{"compound": "RbO4Cl", "space_group": "F-43m", "method": "PET-OMat-S (machine-learned potential)", "cell volume per atom [Å^3/atom]": 19.9, "measured": "volume = 18.65 Å³/atom (diffraction)"}
{"compound": "AlGaInSb3", "space_group": "P3m1", "method": "PBEsol", "density ρ [g/cm^3]": 5.178, "mean distance to the closest neighbouring atom [Å]": 2.699, "cell length a [Å]": 4.420, "lattice parameter c [Å]": 21.86, "average distance from the Sb site to its 4 nearest neighbors [Å]": 2.717}